formula & space group & case & method & remark & result & experimental value \\
\hline
InGaO3 II & - & B at the Ga position (B_Ga), sublattice concentration 1/6 & PET-OMat-S (machine-learned potential) & - & substitution energy E_sub 1.04 eV & - \\
V2Pt & Fmmm & - & MEAM (force field) & - & elastic constant C44 68.79 GPa; ν_VRH 0.307; speed of sound (longitudinal, polycrystalline) 5.170 km/s; speed of sound (shear waves, polycrystal) 2.728 km/s; Debye temperature (elastic) 375.1 K & - \\
CoNi4(001) surface & I4/m & d_slab = 3.5 Å & PBEsol+DMFT & - & max. long-lived d moment (PM state) 1.758 μB; maximum equal-time d-shell moment 1.906 μB & - \\
Hf2Ru6C & Fm-3m & - & PBEsol & - & bulk modulus K 276 GPa & - \\
ordered InSe0.5S0.5 & P6_3mc & - & r2SCAN+D3(BJ)-ATM+SOC & - & calculated band gap 1.04 eV & - \\
MgCdZn2O4 & P-42m & neutral Zn vacancy, 32-atom cell, from the pure elements & LDA & doubtful: it includes the strain energy of another functional's geometry & defect formation energy 6.03 eV & - \\
V3C & Pmmn & neutral vacant vanadium site (Va_V) (15-fold site), supercell size: 32 atoms & r2SCAN+D3(BJ)-ATM & - & DOS near E_F (about ±0.4 eV) 0.655 states/eV per atom & - \\
hollandite-type manganese dioxide & - & - & r2SCAN & not the ground state & largest atomic spin magnetic moment 2.666 μB & MnO2 (rutile, P42/mnm): ordered moment 2.34 μB (for Mn, neutron scattering) \\
TaCo2NiSi5 & - & (11-20) surface slab, ~8 Å thick, indexed on the ordered crystal's axes & HSE06 & - & calculated band gap 0.00 eV & - \\
TiPdAu2 & Pmmn & (100) surface, 7.0 Å film & HLE17 & - & vacuum work function 5.12 eV & - \\
ordered WS1.5Se0.5 & Pc & two-dimensional structure, layer count 2 & r2SCAN+D3(BJ) & - & calculated minimum direct band gap 1.473 eV & - \\
LaAlSi2(11-20) surface & P-3m1 & d_slab = 10.4 Å & r2SCAN & - & surface energy 0.96 J m⁻² & - \\
NaCrF6 & Fm-3m & - & PBEsol & doubtful: the average over energy may be far from the value at the Fermi level itself, and can even change the other way & DOS near E_F (about ±0.4 eV) 0.520 states/eV per atom & - \\
ordered W0.5Mo0.5S0.5Se1.5 & Pm & - & PET-MAD-S 1.6+D3(BJ) (machine-learned potential) & - & wavenumber of the lowest-lying optical phonon at the Brillouin zone centre (negative if imaginary) 21.31 cm-1 & - \\
GST124 & R3m & two-dimensional structure, 1L nanosheet & HSE06 & - & calculated minimum direct band gap 0.754 eV & - \\
Al6N5P & R3 & - & r2SCAN & - & cell volume per atom 11.7 A^3/atom & - \\
Co3Ni2 & R-3m & - & PBEsol & - & net magnetic moment μ 1.22 Bohr magnetons per atom & Co0.6Ni0.4 (alloy, Fm-3m): saturation moment per atom 1.33 μB \\
Zr2NbBi & P4/mmm & - & r2SCAN+SOC & - & DOS near E_F (about ±0.2 eV) 0.594 states/eV per atom; mean magnitude of the group velocity on the Fermi surface 4.227 10⁵ m/s & - \\
CuSn2 & Fm-3m & Ga at the Sn position (Ga_Sn), sublattice concentration 1/16 & r2SCAN & doubtful & DOS near E_F (about ±0.4 eV) 0.438 states/eV per atom & - \\
Na2AgTlCl6 & R3 & Pb at the Tl position (Pb_Tl), sublattice concentration 1/4 & r2SCAN & doubtful: the moment doesn't fit the electron count, so bands are partly filled on this k-mesh & total spin magnetic moment of the cell 0.750 μB; largest atomic spin magnetic moment 0.078 μB & - \\
FePt2Zn(110) surface & P4/mmm & d_slab = 7.8 Å & r2SCAN & doubtful & degree of spin polarisation around E_F -62.94 % & - \\
RuCuGa2(110) surface & P4/mmm & d_slab = 6.6 Å & r2SCAN & - & surface energy 1.21 J m⁻² & - \\
CaZnIn & P-62m & (10-10) surface, 6.3 Å film & PBEsol & - & surface energy 0.91 J m⁻² & - \\
Li2TeCl6 & P-31m & two-dimensional structure, layer count 3 & rVV10 & - & VBM depth below vacuum 7.52 eV & - \\